First-principles data

According to PBE+D3(BJ), Li2PNbS6 (R3) (+1% uniaxial strain along [1-100]) has an energy relative to the unstrained cell of 0.242 meV/atom and a uniaxial stress, positive in tension of 0.532 GPa.

According to DFT-LDA, SnPbCl6 (Pmma) (remark: doubtful: it includes the strain energy of another functional's geometry) has a formation energy of -0.92 eV/atom.

At the optB88-vdW level, CdY2Se4 (P3m1) (at 1.5 GPa) shows a theoretical smallest direct gap of 0.545 eV.

According to GGA-PBEsol, CuAgMg (Imma) (ε_[010] = +2%, uniaxial) has a volume of 16.4 Å³/atom.

At the GGA-PBEsol level, AsCoO3 (P4mm) (at 5 GPa) shows a volume of 10.0 Å³/atom.

According to PET-OMat-S (machine-learned potential), SiGe (P3m1) (ε_[11-20] = +3.6%, uniaxial) has an energy relative to the unstrained cell of 10.66 meV/atom and a uniaxial stress, positive in tension of 4.242 GPa.

According to GGA-PBEsol, Si2CN4 (Aea2) (under biaxial strain of +2.4% in the (001) plane) has a longest distance from Si to its first shell of neighbours of 1.761 Å and a strain normal to the (001) plane of -1.404 %.

According to PW91, YCd2 (P6/mmm) (+3% biaxial strain in the (11-20) plane) has a density of states within about 0.2 eV of the Fermi level of 0.781 states/eV per atom and a mean Fermi velocity of 4.952 10⁵ m/s.

At the revPBE+D3 level, rutile GeO2 (under biaxial strain of +2% in the (001) plane) shows a volume of 10.2 Å³/atom. In the lab, unstrained GeO2 (P42/mnm) shows a volume of 9.21 Å³/atom (diffraction).

According to GLLB-SC, tetragonal TiPbO3 (at 4 GPa) (remark: doubtful) has an electron effective mass of 0.94 m_e.

At the GGA-PBE level, AlGa2In2Sb5 (R3m) (under biaxial strain of -0.75% in the (0001) plane) shows a strain normal to the (0001) plane of 0.395 %.

At the GGA-PBE level, AgNaS (Pnma) (at 8 GPa) shows a theoretical band gap of 0.25 eV.

According to r²SCAN, Sn7Ge3Si6 (Pm) has a formation energy of 0.18 eV/atom.

At the GGA-PBEsol level, TiHfO4 (R-3m) shows a lattice constant a of 3.488 Å, a lattice constant c of 16.77 Å, a density of 8.186 g/cm³ and a mean distance to the nearest neighbour of 2.084 Å. Experiment gives TiHfO4 (Pbcn) a density of 7.21 g/cm³.

At the r2SCAN+rVV10 level, WZrLi2O6 (P4/m) shows a volume of 11.6 Å³/atom.

According to PBE0@PBE, a sheet of As4Se3S3 has a theoretical smallest direct gap of 3.433 eV.